Computed values

Zn2SeTe (P3m1) by WC -> computed E_g 0.7 eV; vs observed: ZnSe0.5Te0.5 (alloy, F-43m): band gap 2.12 eV
rhombohedral Cs2HF (R-3m) by HSE06@PBE -> computed E_g 4.2 eV
orthorhombic BaAg2SnSe4 (I222), (0 1 0)-oriented surface, 7.7 Å film by HSE06@PBE -> computed E_g 2.4 eV; vs observed: bulk BaAg2SnSe4 (I222): band gap 1.42 eV (298 K, diffuse reflectance)
monoclinic MnPd4Zn (P2_1/m), (0 1 0)-oriented surface, 6.2 Å film by r2SCAN (remark: not the ground state) -> computed E_g 0.0 eV
monoclinic YSc4AlN6 (Pm) by PBE -> computed E_g 0.2 eV
tetragonal ScMo2Ga4 (I4/mmm) by PBE -> computed E_g 0.0 eV
trigonal ordered Cd0.5Zn0.5S (P3m1), (11-20)-oriented surface, 7.9 Å film by PBEsol+D3(BJ) -> computed E_g 2.4 eV
ordered InTe0.5S0.5, isolated sheet by PBEsol -> computed E_g 1.7 eV